Calculated properties

crystal & space group & case & theory & remark & result & lab value \\
\hline
rhombohedral dibismuth tritelluride & R$\bar{3}$m & uniaxial [11$\bar{2}$0] strain of -3% & HSE06+D3(BJ) & - & calculated minimum vertical band gap 0.526 eV; energy relative to the unstrained structure 5.278 meV per atom; σ$_{uniaxial}$ (tensile > 0) -1.795 GPa & unstrained Bi2Te3 (R-3m): smallest direct gap = 0.18 eV \\
triclinic ordered TiSnTe$_{1.5}$S$_{0.5}$Se$_2$ & P1 & +3.6% shear, axes [010] and [001] & r2SCAN & - & calculated minimum vertical band gap 0.563 eV & - \\
tetragonal RbAgBr$_2$ (rubidium silver bromide) & P4/nmm & - & HSE06 & - & calculated minimum vertical band gap 3.472 eV & - \\
tetragonal Pb$_3$Si$_5$ (lead silicide) & I$\bar{4}$2m & fixed Sn$_3$Si$_5$ cell & HSE12 & - & calculated minimum vertical band gap 0.917 eV & - \\
tetragonal ordered Mg$_{0.5}$Hg$_{0.5}$Se & I$\bar{4}$2d & uniaxial [001] strain of -2% & DD-r2SCANH & - & calculated minimum vertical band gap 1.968 eV & - \\
tetragonal Cu$_2$GaScS$_4$ (copper gallium scandium sulfide) & I$\bar{4}$2m & - & HSE06 & - & calculated minimum vertical band gap 2.433 eV & - \\
γ′-GaSe & R-3m & -1.5% biaxial strain in the (0001) plane & PBEsol+D3 & - & calculated minimum vertical band gap 1.018 eV & unstrained GaSe (P-6m2): smallest direct gap = 2.13 eV (10 K, quoted from Cingolani 1988) \\
orthorhombic ordered Sn$_{0.25}$Ge$_{0.75}$O$_2$ & Immm & - & r2SCAN & - & calculated minimum vertical band gap 2.100 eV & - \\
rhombohedral ordered In$_{0.5}$Ga$_{0.25}$Al$_{0.25}$P & R3m & - & PBE0+SOC & - & calculated minimum vertical band gap 2.422 eV & - \\
trigonal Al$_2$AsIn$_4$Sb$_5$ & P3m1 & (0001)-plane biaxial strain: +2% & r2SCAN & doubtful: the gap is so narrow that the bands may be crossed or inverted & calculated minimum vertical band gap 0.064 eV & - \\
tetragonal MgGa$_2$SnN$_4$ (magnesium gallium tin nitride) & I$\bar{4}$2m & - & DD-r2SCANH+SOC & - & calculated minimum vertical band gap 2.822 eV & - \\
B2PAs & P-4m2 & -3.6% uniaxial strain along [100], other dimensions held & rMS-RPBEl & - & calculated minimum vertical band gap 1.053 eV & - \\
orthorhombic ordered Zr$_{0.5}$Ti$_{0.5}$GeO$_4$ & Immm & - & HSE06 & - & calculated minimum vertical band gap 3.152 eV & - \\
trigonal AlBN$_2$ & P3m1 & - & r2SCAN & - & calculated minimum vertical band gap 5.676 eV & - \\
trigonal Sc$_3$In$_2$GaN$_6$ (scandium indium gallium nitride) & P3m1 & +2.25% shear, axes [1$\bar{1}$00] and [0001] & evGW@r2SCAN & - & calculated minimum vertical band gap 2.329 eV & - \\
K2 O4 Rb1 Re1 & No. 82 & at 5 GPa & HSE06 & - & calculated minimum vertical band gap 3.726 eV & - \\
rhombohedral S$_2$SeZn$_3$ & R3m & +4.5% (0001) biaxial strain, out-of-plane dimension fixed & optPBE-vdW & - & calculated minimum vertical band gap 1.152 eV & - \\
trigonal PtS$_2$Se$_2$Sn & P$\bar{3}$m1 & (0001)-plane biaxial strain: +1% & r2SCAN+rVV10 & - & calculated minimum vertical band gap 1.326 eV & - \\
rhombohedral AsBaBiO$_6$Sr & R3 & - & LDA & - & calculated minimum vertical band gap 2.560 eV & - \\
orthorhombic sulfuryl dichloride & Fdd2 & pressure: 6 GPa & HSE06+D3 & - & calculated minimum vertical band gap 5.939 eV & - \\
NaAlSe2 & P-3m1 & - & PBEsol & - & calculated minimum vertical band gap 2.194 eV & - \\
tetragonal ordered PbS$_{0.8}$Te$_{0.2}$ & I$\bar{4}$m2 & - & HSE06 & - & calculated minimum vertical band gap 1.018 eV; hole eff. mass (directional harmonic avg.) 0.566 m₀ & - \\
monoclinic ZrSn$_2$Se$_6$ (zirconium tin selenide) & C2/m & - & HSE06+D3(BJ) & - & calculated minimum vertical band gap 1.021 eV & - \\
2H-carborundum & - & +1.5% shear, axes [1$\bar{1}$00] and [11$\bar{2}$0] & DD-r2SCANH & - & calculated minimum vertical band gap 5.398 eV & unstrained SiC (cubic, F-43m): smallest direct gap = 6.0 eV (300 K) \\